DFT results

epsilon-iron monosilicide (P213), at 6 GPa
functional: DFT-PBE
remark: without LO-TO splitting
ω_max(Γ): 484 cm-1
experiment: FeSi (cubic B20, P213) at ambient pressure: highest zone-centre phonon 436 cm⁻¹ (Raman scattering)

t-hafnia, at 6 GPa
functional: DFT (LDA)
remark: without LO-TO splitting
ω_max(Γ): 709 cm-1
experiment: HfO2 (monoclinic, P21/c) at ambient pressure: highest zone-centre phonon 774 cm⁻¹ (highest Raman-active mode, Raman spectroscopy)

trigonal tellurium (P3121), -0.75% biaxial strain in the (11-20) plane
functional: DFT (LDA)
remark: without LO-TO splitting
ω_max(Γ): 126 cm-1
experiment: unstrained Te (crystalline tellurium, P3121): highest zone-centre phonon 142 cm⁻¹ (Raman scattering)

AuCu3-type lanthanum tristannide, +2.25% uniaxial strain along [001], other dimensions held
functional: DFT (LDA)
remark: without LO-TO splitting
ω_max(Γ): 144 cm-1